{"formula": "Au3AsSe3", "sg": "R3c", "xc": "DFT-PBEsol", "formation energy per atom [eV per atom]": -0.01}
{"formula": "Cu2SiTe3", "sg": "Cm", "xc": "DFT (r2SCAN)", "formation energy per atom [eV per atom]": -0.05}
{"formula": "CaZn2As2", "sg": "P4/nmm", "xc": "r²SCAN+rVV10", "remark": "doubtful: it includes the strain energy of another functional's geometry", "formation energy per atom [eV per atom]": -0.49}
{"formula": "HgSnSeTe", "sg": "P63mc", "xc": "DFT (LDA)", "remark": "doubtful: it includes the strain energy of another functional's geometry", "formation energy per atom [eV per atom]": -0.10}
{"formula": "Sr2CaHf3O9", "sg": "Pm", "xc": "DFT (r2SCAN)", "remark": "doubtful", "formation energy per atom [eV per atom]": -3.64}
{"formula": "RbBaHgBi", "sg": "F-43m", "xc": "TPSS", "formation energy per atom [eV per atom]": -0.61}
{"formula": "FePt3", "sg": "I4/mmm", "lab value": "FePt3 (Pm-3m): formation enthalpy = -82.6 kJ/mol, or -0.214 eV per atom (give or take 0.024)", "xc": "DFT (LDA)", "formation energy per atom [eV per atom]": -0.12}
{"formula": "Ni5SnSb", "sg": "P4/mmm", "xc": "optPBE-vdW", "formation energy per atom [eV per atom]": -0.11}
{"formula": "AuHg2AlS4", "sg": "I-42m", "xc": "rSCAN", "remark": "doubtful: it includes the strain energy of another functional's geometry", "formation energy per atom [eV per atom]": -0.51}
{"formula": "Cu4Lu4Se7S", "sg": "Imm2", "xc": "PET-MAD-S 1.6 (machine-learned potential)", "formation energy per atom [eV per atom]": -1.16}
{"formula": "GaAlBP3", "sg": "Cm", "xc": "r²SCAN+D3(BJ)", "remark": "doubtful: it includes the strain energy of another functional's geometry", "formation energy per atom [eV per atom]": -0.42}
{"formula": "TaCr2Mo8", "sg": "C2/m", "xc": "DFT (r2SCAN)", "formation energy per atom [eV per atom]": 0.06}